{"formula": "InTe", "sg": "R3m, rhombohedral", "experiment": "InTe (tetragonal TlSe-type, I4/mcm): band gap = 0.4 eV (77 K, scanning tunnelling spectroscopy)", "xc": "DFT-LDA", "calculated smallest direct gap [eV]": 0.163}
{"formula": "CdI2-type SnSe2", "xc": "rev-vdW-DF2", "bulk modulus [GPa]": 32}
{"formula": "TaN", "sg": "P63/mmc, hexagonal", "xc": "DFT (PBE)", "density of states within about 0.2 eV of the Fermi level [states/eV per atom]": 0.169, "mean Fermi velocity [10⁵ m/s]": 4.043}
{"formula": "MoW2O9", "sg": "Cmmm, orthorhombic", "case": "+1% biaxial strain in the (001) plane", "xc": "DFT (PBE)", "longest distance from W to its first shell of neighbours [Å]": 1.936, "strain normal to the (001) plane [%]": -0.117}